At the rMS-RPBEl level, hexagonal PbGaCa [P6_3/mmc] shows an atomic volume of 27.4 Å³/atom.
At the vdW-DF2 level, trigonal Bi4Ag2Mg2Sr3 [P-3m1] (ε_biax = +1.2% in the (0001) plane) shows an atomic volume of 34.8 Å³/atom.
At the DD-PBE0 level, rhombohedral NbAu3S3Se [R3m] shows a calculated band gap of 1.22 eV.
At the DFT (PBEsol) level, monoclinic CrZr2Hf3N6 [P2/m] (+2% [100] uniaxial strain) shows an atomic volume of 11.1 Å³/atom.
At the DFT (PBEsol) level, tetragonal NbK2FrO4 [I-42m] shows a Debye temperature from elastic constants of 184.5 K.
At the PET-OMat-S (machine-learned potential) level, tetragonal Ga2ReTi2 [P4/mbm] shows an atomic volume of 15.4 Å³/atom.
According to DD-r2SCANH, Cs2InCl5 [P4/mmm] has a calculated band gap of 6.66 eV.
At the r2SCAN+rVV10 level, tetragonal SO2 [I4_1/amd] shows an atomic volume of 10.7 Å³/atom. As measured, SO2 (Aea2) has a volume of 18.45 Å³/atom (143 K, diffraction).